Simulation summary

[DFT (PBEsol)] cubic perovskite SrFeO3 (Pm-3m): magnetization M = 0.67 μB per atom; vs experiment: saturation moment per atom = 0.7 μB (in a saturating field, 4 K, pulsed-field magnetization along [111])
[hybrid DFT (HSE06)] CuMnO2 (P-1), +2% uniaxial strain along [100], other dimensions held: magnetization M = 0.00 μB per atom
[HSEsol] 1T-VSe2 (P-3m1), at 1.5 GPa: magnetization M = 0.36 μB per atom
[DFT (PBEsol)] Ni7Pd2 (P-31m): magnetization M = 0.60 μB per atom
[hybrid DFT (HSE06)] Li4MnVAs3O12 (P1): magnetization M = 0.33 μB per atom
[DFT (PBEsol)] gamma′-Co4N: magnetization M = 1.23 μB per atom
[DFT (PBEsol)] RePt2SSe5 (P3m1): magnetization M = 0.12 μB per atom
[HSE12s] Ba2FePbO6 (Fm-3m), at 6 GPa (remark: not the ground state): magnetization M = 0.40 μB per atom
[DFT (r2SCAN)] Pt2Pd2Co5 (C2/m): magnetization M = 1.27 μB per atom
[LDA (VWN)] Co3GeSi (Cmcm), -2.4% biaxial strain in the (001) plane: magnetization M = 0.17 μB per atom
[DFT (r2SCAN)] Zr6FeCu5 (Immm), on the lattice of Zr6FeCd5: magnetization M = 0.23 μB per atom
[DFT (r2SCAN)] Mn2Pd3Al (P4mm), spins ferromagnetic: magnetization M = 1.39 μB per atom
[BEEF-vdW] Co2Al (P63/mmc), on the lattice of Pd2Al: magnetization M = 0.92 μB per atom
[HSEsol] C4H12Br4FeAs (F-43m), at 1 GPa: magnetization M = 0.23 μB per atom
[OFR2] FeAg3F7 (Cmmm): magnetization M = 0.36 μB per atom
[MS0] TiVNi2Si4 (P4/mmm), P4/mmm order with 33% unlike pairs: magnetization M = 0.14 μB per atom
[DFT (PBEsol)] La2CrCu3P4 (P-4m2): magnetization M = 0.40 μB per atom
[DFT (PBEsol)] ScCr2Ge2 (I4/mmm), -1.5% biaxial strain in the (001) plane: magnetization M = 0.00 μB per atom
[DFT (PBEsol)] Mg4CoPd2Ag (R-3m) (remark: not the ground state): magnetization M = 0.09 μB per atom
[DFT (r2SCAN)] PdFe5B2 (Immm): magnetization M = 1.49 μB per atom
[rev-vdW-DF2] MnTe2 (Cmce), +1.6% biaxial strain in the (001) plane, other dimensions held: magnetization M = 0.95 μB per atom
[DFT (PBEsol)] FeNi9Cu2 (P4/mmm), -2.4% uniaxial strain along [001]: magnetization M = 0.61 μB per atom
[DFT (r2SCAN)] hcp Ni (P63/mmc), +1.5% uniaxial strain along [0001]: magnetization M = 0.70 μB per atom; vs experiment: unstrained Ni (Fm-3m): saturation moment per atom = 0.6 μB (bulk value)
[HSE03] CeSn (I41/amd) (remark: doubtful: the run may have ended in a false, metastable or unconverged electronic or spin state): magnetization M = 0.56 μB per atom